First-principles data

| compound | symmetry | case | functional | remark | total (electronic + ionic) dielectric constant | experiment |
|---|---|---|---|---|---|---|
| WN₂ | No. 194 | +2.4% [0001] uniaxial strain | PBE | - | 14.4 | - |
| 2H-SnS₂ | No. 164 | shear strain of +1.5% between the [112̄0] and [11̄00] directions | PBE+D3(BJ) | - | 15.4 | unstrained SnS2 (P-3m1): static permittivity = 17.8 (in the basal plane) |
| HCdOF | No. 186 | - | PBE | - | 7.2 | - |
| cubic AlCs₃F₆ | No. 225 | +1% [111] uniaxial strain | r2SCAN | - | 9.4 | - |
| CuLaOSe | No. 129 | (110) in-plane biaxial strain of -1% | PBEsol | - | 19.8 | - |
| Al₂Ga₂PAs₃ | No. 115 | (001) in-plane biaxial strain of -1% | r2SCAN | - | 11.3 | - |
| InGa3N4 | Pm | +2% uniaxial strain along [010] | PBE | doubtful | 13.3 | - |
| SnGeSi₂O₈ | No. 71 | under 12 GPa | PBEsol | - | 12.2 | - |
| Al₃PAs₂ | No. 44 | +1% [010] uniaxial strain | PBEsol | - | 11.2 | - |
| Al₂InScN₄ | No. 156 | under 1.5 GPa | r2SCAN | - | 10.5 | - |
| Al₂GaScN₄ | No. 156 | - | PBE | - | 10.9 | - |
| rutile GeO₂ | No. 136 | - | PBEsol | - | 13.9 | static permittivity = 14.5 (single crystal, in the basal plane, infrared reflectance) |
| ZnCdSe₂ | No. 115 | - | PBE | doubtful | 11.8 | - |
| Hf2N2S | P-3m1 | - | PBEsol | - | 22.6 | - |
| TaCu₃S₄ | No. 215 | at the lattice parameters of Cu₃TaSe₄ | PBE | - | 5.8 | - |
| Na₃OCl | No. 221 | (001) in-plane biaxial strain of -1% | r2SCAN | - | 13.7 | - |
| SnSi₃C₄ | No. 215 | under 12 GPa | PBEsol | - | 11.3 | - |
| Li2PdH4 | I4/mmm | -1.5% biaxial strain in the (001) plane | PBE | - | 9.6 | - |
| GeSiO₄ | No. 65 | +1.2% [001] uniaxial strain | PBEsol | - | 12.2 | - |
| Li3P | P6/mmm | - | PBEsol | - | 8.3 | - |
| Cu2InGaO4 | P2/m | - | PBEsol | doubtful | 9.9 | - |
| MgBaNa₂P₂O₈ | No. 147 | under biaxial strain of -2.25% in the (0001) plane, other dimensions fixed | PBE | - | 9.5 | - |
| zinc-blende BN | - | under biaxial strain of +2% in the (001) plane, other dimensions fixed | PBE | - | 7.2 | unstrained BN (zincblende, F-43m): static permittivity = 7.1 |
| YLuO3 | P3m1 | - | PBE | - | 21.3 | - |